Calculations on gallium(III) nitride with HSE yield a theoretical band gap of 3.24 eV. As measured, GaN (P63mc) has a band gap of 3.4 eV (2H). Calculations on perovskite barium tin oxide with r²SCAN yield a theoretical band gap of 1.06 eV. In experiments on BaSnO3 (Pm-3m), the band gap is 2.99 eV (cubic perovskite, single crystal, 297 K, indirect, optical transmission). Calculations on rhombohedral indium sulphide (R-3c) ((10-10) in-plane biaxial strain of +2%, no out-of-plane cell relaxation) with GGA-PBE yield a theoretical band gap of 0.00 eV. Measurements on unstrained In2S3 (beta, tetragonal, I41/amd) find a band gap of 2.0 eV (single crystal, optical absorption). Calculations on SrTiO3 (Amm2) with HSE yield a theoretical band gap of 3.32 eV. Experimentally, SrTiO3 (cubic perovskite, Pm-3m) has a band gap of 3.2 eV. With rVV10, we obtain for orthorhombic B2GaN3 (Fmm2) a theoretical band gap of 2.89 eV. With HSEsol, we obtain for trigonal Ba3SeSi (P3m1) a theoretical band gap of 0.81 eV. With GGA-PBEsol, we obtain for trigonal Co2MgO3 (P3m1) (at p = 16 GPa) a theoretical band gap of 0.00 eV. With GGA-PBE, we obtain for Nb2CN (R-3m) (-0.8% uniaxial strain along [0001]) a theoretical band gap of 0.00 eV. With revPBE, we obtain for hexagonal aluminum nitride (P-6m2) a theoretical band gap of 0.18 eV. In experiments on AlN (wurtzite, P63mc), the band gap is 6.2 eV (298 K). Calculations on α-PbO2-type stannic oxide (under biaxial strain of -2% in the (010) plane) with HSE06@PBE yield a theoretical band gap of 3.24 eV. When SnO2 (Pbcn) is measured, the band gap is 3.74 eV (film, optical transmission). With GGA-PBE, we obtain for hexagonal MoNbS3Se (P-6m2) a theoretical band gap of 0.00 eV. With GW (G₀W₀@PBE), we obtain for rhombohedral SiSn (R-3m) (under biaxial strain of +1% in the (11-20) plane) a theoretical band gap of 0.64 eV. With LAK, we obtain for tetragonal iron disilicide (P4/mmm) (ε_[100] = -0.75%, uniaxial) a theoretical band gap of 0.00 eV. Experiment gives unstrained FeSi2 (β, Cmce) a band gap of 0.89 eV (direct, optical absorption). Calculations on hexagonal AlBrLiP (P6_3mc) with GGA-PBEsol yield a theoretical band gap of 0.00 eV. Calculations on GaAlN2 (P3m1) with HSE06@PBE yield a theoretical band gap of 4.22 eV. Calculations on 10H-silicon carbide (P3m1) (ε_[0001] = -3.6%, uniaxial) with PBEsol0 yield a theoretical band gap of 3.31 eV. Experiment gives unstrained SiC (phase not stated) a band gap of 3.1 eV (polytype with 50% hexagonality).